Computed values

compound, symmetry, system, theory, average volume per atom [Å³/atom], lab value
rhombohedral ordered Ge2.5Si2.5C2, R3m, at 4 GPa, r2SCAN, 14.7, -
CsRb2Co3F9, C2, -, PBE+U, 16.6, -
trigonal Ge2Ga2S5, P-3m1, (0001)-plane biaxial strain: -1.2%, LDA, 18.0, -
HgCl2, Cmc21, -, rev-vdW-DF2, 28.8, HgCl2 (Pnma): volume = 27.37 Å³/atom (diffraction)
hexagonal Mo4AuGeC2, P-6m2, uniaxial [11-20] strain of -2.4%, HSE06, 13.3, -
monoclinic ordered Cd0.125Hg0.125Zn0.75Te, Cm, uniaxial [010] strain of -1.5%, Stillinger-Weber (force field), 29.5, -
cubic BeHg3S4, P-43m, (001)-plane biaxial strain: -1.2%, PET-OMat-S (machine-learned potential), 22.9, -
CdSbO2F, P21/m, +1% uniaxial strain along [010], r²SCAN+D3(BJ), 15.3, -